antifluorite Mg2Ge (Fm-3m) | DFT (r2SCAN) | shear modulus (Hill average) 50.13 GPa | Young's modulus (Hill average) 116.1 GPa | elastic constant C11 125.3 GPa | elastic constant C12 22.33 GPa | elastic constant C44 49.25 GPa; vs experimental value: shear modulus = 46.9 GPa (single crystal, isotropic average of measured single-crystal elastic constants), C11 = 117.9 GPa, C12 = 23 GPa (sound velocities), C44 = 47 GPa (single crystal, 298 K, adiabatic)
Cs2BaMg2S4 (C2/m) | DFT (PBEsol) | shear modulus (Hill average) 13.34 GPa | Young's modulus (Hill average) 33.31 GPa | Poisson's ratio (Hill average) 0.249 | longitudinal speed of sound in a polycrystal 3.375 km/s | transverse speed of sound in a polycrystal 1.952 km/s
In2GaBBi2Sb2 (Pmm2) | PET-OMAD-S (machine-learned potential) | shear modulus (Hill average) 18.33 GPa | Young's modulus (Hill average) 48.61 GPa | Poisson's ratio (Hill average) 0.326 | longitudinal speed of sound in a polycrystal 3.235 km/s | transverse speed of sound in a polycrystal 1.645 km/s | elastic Debye temperature 177.1 K
Zr2TiCo6Ge3 (Immm) | PET-OMat-S (machine-learned potential) | shear modulus (Hill average) 53.48 GPa | Young's modulus (Hill average) 144.9 GPa | highest zone-centre vibration of the computed cell 259.3 cm⁻¹ | energy of mixing from TiCo2Ge and ZrCo2Ge in the Fm-3m structure 4.768 meV/atom | Poisson's ratio (Hill average) 0.355 | longitudinal speed of sound in a polycrystal 5.373 km/s
MgZn2CdTeSSe2 (Pm) | PET-MAD-S 1.6+D3(BJ) (machine-learned potential) | shear modulus (Hill average) 21.43 GPa | Young's modulus (Hill average) 56.84 GPa | highest zone-centre vibration of the computed cell 314.6 cm⁻¹ | energy of mixing from MgZn2CdS2Se2 and MgZn2CdTe2Se2 in the Pm structure 18.99 meV/atom | Poisson's ratio (Hill average) 0.326 | longitudinal speed of sound in a polycrystal 4.154 km/s
Zn2GaNO2 (Cmc2_1) | PET-OMat-S (machine-learned potential) | shear modulus (Hill average) 55.76 GPa | Young's modulus (Hill average) 147.1 GPa | Poisson's ratio (Hill average) 0.319 | longitudinal speed of sound in a polycrystal 6.134 km/s | transverse speed of sound in a polycrystal 3.163 km/s | elastic Debye temperature 457.5 K
YSc3P4 (Pm-3m) | PET-OMAD-S (machine-learned potential) | shear modulus (Hill average) 55.74 GPa | Young's modulus (Hill average) 141.1 GPa | highest zone-centre vibration of the computed cell 354.7 cm⁻¹ | energy of mixing from ScP and YP in the Fm-3m structure 41.33 meV/atom | Poisson's ratio (Hill average) 0.266 | longitudinal speed of sound in a polycrystal 6.821 km/s
CaNi2Ga (R-3m) | PET-OMat-S (machine-learned potential) | shear modulus (Hill average) 29.10 GPa | Young's modulus (Hill average) 76.01 GPa | elastic constant C11 162.7 GPa | elastic constant C12 73.71 GPa | elastic constant C13 21.69 GPa | elastic constant C33 83.04 GPa
BaBi (P-6m2) | SG4 | shear modulus (Hill average) 13.25 GPa | Young's modulus (Hill average) 34.38 GPa | elastic constant C11 44.11 GPa | elastic constant C12 28.00 GPa | elastic constant C13 13.88 GPa | elastic constant C33 54.83 GPa
YScCTe (P-6m2) | PET-OMAD-S (machine-learned potential) | shear modulus (Hill average) 65.04 GPa | Young's modulus (Hill average) 159.1 GPa | elastic constant C11 168.5 GPa | elastic constant C12 48.82 GPa | elastic constant C13 61.51 GPa | elastic constant C33 184.2 GPa
Li3AgBr4 (I-42m) | SevenNet-0 (machine-learned potential) | shear modulus (Hill average) 6.04 GPa | Young's modulus (Hill average) 16.58 GPa | elastic constant C11 28.00 GPa | elastic constant C12 19.41 GPa | elastic constant C13 19.25 GPa | elastic constant C33 23.41 GPa
LiYAuIn (F-43m) | PET-OMat-S (machine-learned potential) | shear modulus (Hill average) 39.20 GPa | Young's modulus (Hill average) 99.69 GPa | elastic constant C11 105.7 GPa | elastic constant C12 56.16 GPa | elastic constant C44 53.33 GPa | Poisson's ratio (Hill average) 0.271
Lu2Pt2Al (Immm) | SevenNet-l3i5 (machine-learned potential) | shear modulus (Hill average) 28.17 GPa | Young's modulus (Hill average) 78.23 GPa | Poisson's ratio (Hill average) 0.389 | longitudinal speed of sound in a polycrystal 3.505 km/s | transverse speed of sound in a polycrystal 1.496 km/s | elastic Debye temperature 184.7 K
Ti6Nb2CN (Fm-3m) | PET-OMat-S (machine-learned potential) | shear modulus (Hill average) 57.26 GPa | Young's modulus (Hill average) 153.2 GPa | highest zone-centre vibration of the computed cell 583.9 cm⁻¹ | energy of mixing from Ti3NbN and Ti3NbC in the Pm-3m structure -6.52 meV/atom | Poisson's ratio (Hill average) 0.338 | longitudinal speed of sound in a polycrystal 6.490 km/s
Ba2Ca2P2O (I4/mmm) | PET-OMAD-S (machine-learned potential) | shear modulus (Hill average) 31.07 GPa | Young's modulus (Hill average) 77.11 GPa | elastic constant C11 104.7 GPa | elastic constant C12 35.76 GPa | elastic constant C13 20.94 GPa | elastic constant C33 86.75 GPa
Zr2MoMg (P4/mmm) | SevenNet-l3i5 (machine-learned potential) (remark: doubtful: it relaxed to a cell whose proportions differ from the given one's by over 8%) | shear modulus (Hill average) 17.64 GPa | Young's modulus (Hill average) 49.27 GPa | elastic constant C11 122.0 GPa | elastic constant C12 89.23 GPa | elastic constant C13 79.63 GPa | elastic constant C33 71.64 GPa
CsRbNa2Se2 (P4mm) | DFT (LDA) | shear modulus (Hill average) 10.91 GPa | Young's modulus (Hill average) 28.65 GPa | elastic constant C11 45.82 GPa | elastic constant C12 10.47 GPa | elastic constant C13 20.34 GPa
SrPtAs2O8 (C2/m) | SevenNet-l3i5+D3(BJ) (machine-learned potential) | shear modulus (Hill average) 33.57 GPa | Young's modulus (Hill average) 85.91 GPa | Poisson's ratio (Hill average) 0.280 | longitudinal speed of sound in a polycrystal 4.428 km/s | transverse speed of sound in a polycrystal 2.449 km/s | elastic Debye temperature 338.2 K
NaSr2AgCl6 (R3) | PET-OMAD-S (machine-learned potential) | shear modulus (Hill average) 6.45 GPa | Young's modulus (Hill average) 17.95 GPa | elastic constant C11 37.50 GPa | elastic constant C12 26.83 GPa | elastic constant C13 22.89 GPa | elastic constant C33 30.02 GPa
Gd3InO (P-4m2) | SevenNet-l3i5 (machine-learned potential) | shear modulus (Hill average) 34.49 GPa | Young's modulus (Hill average) 89.19 GPa | highest zone-centre vibration of the computed cell 256.2 cm⁻¹ | Poisson's ratio (Hill average) 0.293 | longitudinal speed of sound in a polycrystal 3.665 km/s | transverse speed of sound in a polycrystal 1.983 km/s
Al2CO (I-42d) | PET-OMat-S (machine-learned potential) | shear modulus (Hill average) 82.37 GPa | Young's modulus (Hill average) 208.6 GPa | elastic constant C11 196.2 GPa | elastic constant C12 128.7 GPa | elastic constant C13 110.7 GPa | elastic constant C33 248.9 GPa
In2Ga2S3Se (P3m1) | PET-MAD-S 1.6+D3(BJ) (machine-learned potential) | shear modulus (Hill average) 18.59 GPa | Young's modulus (Hill average) 47.07 GPa | elastic constant C11 90.86 GPa | elastic constant C12 29.93 GPa | elastic constant C13 11.65 GPa | elastic constant C33 41.98 GPa
PtCu2Al3 (Cmmm) | MACE-MPA-0 (machine-learned potential) | shear modulus (Hill average) 41.71 GPa | Young's modulus (Hill average) 114.2 GPa | Poisson's ratio (Hill average) 0.369 | longitudinal speed of sound in a polycrystal 4.974 km/s | transverse speed of sound in a polycrystal 2.266 km/s | elastic Debye temperature 317.5 K
Mg4PtAu3Ga2 (C2) | PET-OMat-S (machine-learned potential) | shear modulus (Hill average) 28.89 GPa | Young's modulus (Hill average) 77.42 GPa | highest zone-centre vibration of the computed cell 266.9 cm⁻¹ | energy of mixing from Mg2Pt2Ga and Mg2Au2Ga in the Immm structure 0.753 meV/atom | Poisson's ratio (Hill average) 0.340 | longitudinal speed of sound in a polycrystal 3.655 km/s
NaLiSrSiO4 (I-4) | MACE-MPA-0 (machine-learned potential) | shear modulus (Hill average) 42.25 GPa | Young's modulus (Hill average) 108.2 GPa | highest zone-centre vibration of the computed cell 835.3 cm⁻¹ | energy of mixing from Li2SrSiO4 and Na2SrSiO4 in the I-42m structure -12.40 meV/atom | Poisson's ratio (Hill average) 0.280 | longitudinal speed of sound in a polycrystal 6.297 km/s
NbOsP (F-43m) | DFT (PBEsol) | shear modulus (Hill average) 75.33 GPa | Young's modulus (Hill average) 203.8 GPa | elastic constant C11 305.6 GPa | elastic constant C12 193.2 GPa | elastic constant C44 91.68 GPa | Poisson's ratio (Hill average) 0.353
K2Pd2PtTe4 (C2/m) | PET-OMAD-S (machine-learned potential) | shear modulus (Hill average) 6.02 GPa | Young's modulus (Hill average) 16.33 GPa | highest zone-centre vibration of the computed cell 226.1 cm⁻¹ | Poisson's ratio (Hill average) 0.357 | longitudinal speed of sound in a polycrystal 2.081 km/s | transverse speed of sound in a polycrystal 0.982 km/s
Fr2CaZnI6 (P-3m1) | PET-MAD-S 1.6 (machine-learned potential) | shear modulus (Hill average) 6.54 GPa | Young's modulus (Hill average) 16.41 GPa | elastic constant C11 24.99 GPa | elastic constant C12 7.59 GPa | elastic constant C13 2.83 GPa | elastic constant C33 23.93 GPa
Ca2CN2BrI (Cm) | DFT (PBEsol) | shear modulus (Hill average) 11.99 GPa | Young's modulus (Hill average) 30.47 GPa | Poisson's ratio (Hill average) 0.271 | longitudinal speed of sound in a polycrystal 3.317 km/s | transverse speed of sound in a polycrystal 1.859 km/s
SnGeS3 (R-3) | DFT (LDA) | shear modulus (Hill average) 18.96 GPa | Young's modulus (Hill average) 50.00 GPa | elastic constant C11 94.56 GPa | elastic constant C12 62.44 GPa | elastic constant C13 31.70 GPa | elastic constant C33 39.50 GPa
YInF6 (Fm-3m) | PET-MAD-S 1.6 (machine-learned potential) | shear modulus (Hill average) 32.43 GPa | Young's modulus (Hill average) 86.54 GPa | elastic constant C11 223.0 GPa | elastic constant C12 19.13 GPa | elastic constant C44 11.19 GPa | Poisson's ratio (Hill average) 0.334
Ga6NP4As (P3m1) | GFN1-xTB (tight binding) | shear modulus (Hill average) 35.44 GPa | Young's modulus (Hill average) 90.64 GPa | elastic constant C11 122.3 GPa | elastic constant C12 47.76 GPa | elastic constant C13 35.69 GPa | elastic constant C33 132.0 GPa